Simulation summary

fcc Ir (Fm-3m), at 8 GPa; PET-OMAD-S (machine-learned potential); mean atomic volume: 14 Å3/atom; vs experiment: Ir (Fm-3m) at ambient pressure: volume = 14.15 Å³/atom (diffraction)
sodium hydride (NaH) (#225), 12 GPa; GGA-PBE; mean atomic volume: 11 Å3/atom; vs experiment: NaH (Fm-3m) at ambient pressure: volume = 14.53 Å³/atom (diffraction)
β-cuprous iodide (#186); GGA-PBEsol; mean atomic volume: 26 Å3/atom; vs experiment: volume = 28.51 Å³/atom (diffraction)
copper dialuminide (CuAl$_{2}$) (#164); EAM (force field) (remark: doubtful: it relaxed to a cell whose proportions differ from the given one's by over 8%); mean atomic volume: 15 Å3/atom; vs experiment: CuAl2 (I4/mcm): volume = 14.96 Å³/atom (diffraction)
antifluorite Rb2S (Fm-3m); GGA-PBEsol; mean atomic volume: 38 Å3/atom; vs experiment: volume = 37.31 Å³/atom (diffraction)
γ-CuTi-type ZrAg; EAM (force field) (remark: doubtful: it relaxed to a cell whose proportions differ from the given one's by over 8%); mean atomic volume: 20 Å3/atom; vs experiment: volume = 19.85 Å³/atom (diffraction)
wurtzite zinc monoxide, 12 GPa; GGA-PBEsol; mean atomic volume: 11 Å3/atom; vs experiment: ZnO (P63mc) at ambient pressure: volume = 11.90 Å³/atom (293 K, diffraction)
CaZn$_{2}$Sb$_{2}$ (#164), 0.5 GPa; GGA-PBEsol; mean atomic volume: 25 Å3/atom; vs experiment: CaZn2Sb2 (P-3m1) at ambient pressure: volume = 25.50 Å³/atom (diffraction)
CaMg2N2 (P-3m1); MS2; mean atomic volume: 13 Å3/atom
CsKCl2 (P4/mmm); GGA-PBE; mean atomic volume: 39 Å3/atom
bcc columbium, biaxial ε$_{∥}$ = -1.5%, (001) plane; GFN1-xTB (tight binding); mean atomic volume: 19 Å3/atom; vs experiment: unstrained Nb (Im-3m): volume = 17.98 Å³/atom (diffraction)
InAl2P2As (I-4m2), -3% biaxial strain in the (001) plane; PET-OMAD-S (machine-learned potential); mean atomic volume: 22 Å3/atom
ScGaPAs (R3m); GGA-PBEsol; mean atomic volume: 24 Å3/atom
beta-lead difluoride; GGA-PBE; mean atomic volume: 18 Å3/atom; vs experiment: volume = 17.46 Å³/atom (diffraction)
Mo$_{3}$TiN$_{4}$ (#221); vdW-DF-cx; mean atomic volume: 10 Å3/atom
c-boron nitride, biaxial ε$_{∥}$ = -1%, (111) plane; SevenNet-0 (machine-learned potential); mean atomic volume: 6 Å3/atom; vs experiment: unstrained BN (F-43m): volume = 5.91 Å³/atom (diffraction)
GaBPSb (#156), -3% strain applied along the [0001] axis; GGA-PBE; mean atomic volume: 19 Å3/atom
FeAg (P4/mmm); EAM (force field); mean atomic volume: 15 Å3/atom
calcium dicarbide (CaC$_{2}$) (#139), 15 GPa; PET-MAD-S 1.6 (machine-learned potential); mean atomic volume: 13 Å3/atom; vs experiment: CaC2 (P-1) at ambient pressure: volume = 16.32 Å³/atom (diffraction)
Zr$_{2}$As$_{2}$S (#164); r²SCAN; mean atomic volume: 24 Å3/atom
famatinite-type In$_{0.25}$Ga$_{0.75}$P; PET-OMat-S (machine-learned potential); mean atomic volume: 22 Å3/atom
hcp Hf (P63/mmc); GGA-PBE; mean atomic volume: 23 Å3/atom; vs experiment: volume = 22.38 Å³/atom (diffraction)
c-boron monoarsenide, biaxial ε$_{∥}$ = +1.2%, (110) plane; r²SCAN; mean atomic volume: 14 Å3/atom; vs experiment: unstrained BAs (F-43m): volume = 13.63 Å³/atom (diffraction)
zinc-blende CdTe (F-43m), -3% uniaxial strain along [111]; PET-OMat-S+D3(BJ) (machine-learned potential); mean atomic volume: 34 Å3/atom; vs experiment: unstrained CdTe (F-43m): volume = 34.01 Å³/atom (diffraction)
B1 lead monoselenide, +3% strain applied along the [001] axis; WC; mean atomic volume: 30 Å3/atom; vs experiment: unstrained PbSe (Fm-3m): volume = 28.71 Å³/atom (diffraction)
fcc aluminium, biaxial ε$_{∥}$ = -1%, (110) plane; GGA-PBEsol (remark: doubtful: the k-mesh, or the interpolation on it, may be too coarse); mean atomic volume: 16 Å3/atom; vs experiment: unstrained Al (Fm-3m): volume = 16.60 Å³/atom (diffraction)
Cu3Au-type PtCu$_{3}$; PET-OMAD-S (machine-learned potential); mean atomic volume: 12 Å3/atom
δ-Al$_{3}$Ni$_{2}$; LDA; mean atomic volume: 13 Å3/atom
Ta$_{3}$TiC$_{4}$ (#123); GGA-PBEsol; mean atomic volume: 11 Å3/atom
ordered Sr$_{0.5}$Ca$_{0.5}$Mg$_{2}$Sb$_{2}$ (#12); AM05; mean atomic volume: 29 Å3/atom
Na$_{2}$LiRh$_{3}$O$_{6}$ (#12); LDA; mean atomic volume: 10 Å3/atom
MoSi$_{2}$C$_{3}$ (#156); GGA-PBEsol; mean atomic volume: 11 Å3/atom